Computed values

Formula  Symmetry  System  Theory  Remark  Result  lab value
Ti4AgAl5  P4/mmm, No. 123  -  DFT-PBEsol  -  density of states within about 0.2 eV of the Fermi energy 0.744 states/eV per atom; isotropic shear modulus μ (Hill approximation) 61.04 GPa; Hill Young's modulus EH 156.4 GPa; c11 207.4 GPa; c12 53.44 GPa; c13 98.42 GPa  -
AlIn3P4  P-43m, No. 215  -3% axial strain along [111] at fixed cross-section  DFT-r2SCAN  -  elastic strain energy 9.828 meV/atom; uniaxial stress (tension positive) -4.371 GPa  -
chalcostibite copper antimony disulfide  -  (001) in-plane biaxial strain of -0.8%  PET-OMat-S+D3(BJ) (machine-learned potential)  -  elastic strain energy 0.790 meV/atom; average of the two in-plane principal stresses (tension taken as positive) -0.795 GPa  -
rhodium (Rh)  -  -  DFT-r2SCAN  -  atomic volume 13.8 Å3/atom  volume = 13.75 Å³/atom (diffraction)
BaScAgS2Te  Cmcm, No. 63  -  vdW-DF  doubtful: it includes the strain energy of another functional's geometry  formation enthalpy -1.49 eV atom⁻¹  -
Au2Al2SSe3  C2, No. 5  -  rVV10+U  -  wavenumber of the lowest-lying optical phonon at the Brillouin zone centre (negative if imaginary) 34.26 cm-1  -
WC-type molybdenum mononitride  P-6m2, No. 187  +1.2% shear deformation between [11-20] and [0001]  PET-OMat-S (machine-learned potential)  without LO-TO splitting  highest phonon wavenumber at q = 0 (without LO–TO splitting) 434 cm-1  -
AuGa  P21/m, No. 11  -  DFT-HSE06  -  density of states within about 0.2 eV of the Fermi energy 0.245 states/eV per atom; avg. Fermi velocity vF 9.825 10⁵ m/s  -
VCr2Co6Al3  Immm, No. 71  -  DFT-PBEsol  -  net spin moment 0.67 μ_B/atom  -
Rh2AgCu3  P4/mmm, No. 123  -  DFT-r2SCAN  -  atomic volume 13.3 Å3/atom  -
HgZn5Te6  P3m1, No. 156  -  PET-MAD-S 1.6+D3(BJ) (machine-learned potential)  -  atomic volume 29.0 Å3/atom  -
Ra4BiP3H4  R3m, No. 160  -  PET-MAD-S 1.6 (machine-learned potential)  -  compression modulus 29 GPa  -